Within vdW-DF-cx, cubic BiGdPd (space group F4̄3m, #216) is found to have a stiffness matrix element C33 of 138 GPa, a stiffness matrix element C44 of 38.5 GPa and a stiffness matrix element C66 of 38.5 GPa.
Rb2Cu2TiS4 (space group P42/mcm) was studied in revPBE, where its mean atomic volume equals 24.9 Å³/atom. Measurements on it find a volume of 22.95 Å³/atom (153 K, diffraction).
Within r2SCANh, hexagonal CCr₂Ga (space group P6₃/mmc, #194) (remark: in its own antiferromagnetic order) is found to have a magnetic moment of 0.00 μB per atom.
Within LAK, CuInTe2 (space group I-42d) is found to have a vL of 3.58 km s⁻¹, a transverse sound velocity of 1.95 km s⁻¹ and a Debye temperature θD of 201 K. In the lab, it shows a longitudinal speed of sound of 3.516 km/s (polycrystal, 295 K, ultrasonic pulse-echo), a transverse speed of sound of 1.853 km/s (polycrystal, 295 K, ultrasonic pulse-echo) and a Debye temperature of 195 K (chalcopyrite, calorimetric, 0 K value, low-temperature specific heat).
cubic As₃Ir (space group Im3̄, #204) was studied in OFR2, where its stiffness matrix element C33 equals 286 GPa, its stiffness matrix element C44 equals 87.5 GPa and its stiffness matrix element C66 equals 87.5 GPa.
cubic MnPd (space group Pm3̄m, #221) was studied in BEEF-vdW, where its mean atomic volume equals 15.2 Å³/atom. Experiment gives it a volume of 15.63 Å³/atom (diffraction).
scheelite CaO₄W (r²SCAN-relaxed geometry) was studied in GLLB-SC, where its computed smallest direct gap equals 6.54 eV.
Within optB88-vdW, jeppeite (K2Ti6O13) (space group C2/m) is found to have a computed energy gap of 2.85 eV. In the lab, it shows a band gap of 3.5 eV (powder).
Within BLYP, hexagonal B₂₁W₅ (space group P6₃/m, #176) is found to have a heat of formation of -0.18 eV per atom.
Within HSEsol, Ag is found to have a mean atomic volume of 16.9 Å³/atom. Experiment gives it a volume of 17.05 Å³/atom (293 K, diffraction).
Within MS2, AlBr3 (space group P21/c) (remark: it relaxed far from the starting structure) is found to have a mean atomic volume of 41.5 Å³/atom. Measurements on it find a volume of 34.16 Å³/atom (293 K, diffraction).
YMnO3 (space group P63cm) was studied in HSEsol, where its computed smallest direct gap equals 2.62 eV. Measurements on it find an optical gap of 1.35 eV (powder, absorption edge).
Within DFT (PBEsol), alpha-SSn is found to have a vL of 3.66 km s⁻¹, a transverse sound velocity of 2.14 km s⁻¹ and a Debye temperature θD of 242 K. In the lab, SSn (Pnma) shows a longitudinal speed of sound of 3715 m/s, or 3.715 km/s (ultrasonic pulse echo), a transverse speed of sound of 1701 m/s (ultrasonic pulse echo) and a Debye temperature of 198 K (from elastic constants, ultrasonic pulse echo).
α-Al2O3 (space group R-3c) (on the r2SCAN structure) was studied in G0W0 from r2SCAN, where its computed energy gap equals 9.72 eV. In the lab, it shows a band gap of 8.8 eV (α, 300 K).
Within vdW-DF2, hexagonal Si₂V is found to have a magnetic moment of 0.00 μB per atom.
Within MS2, cubic Co₂GaTi (space group Fm3̄m, #225) is found to have a spin moment of cobalt of 1.11 Bohr magnetons.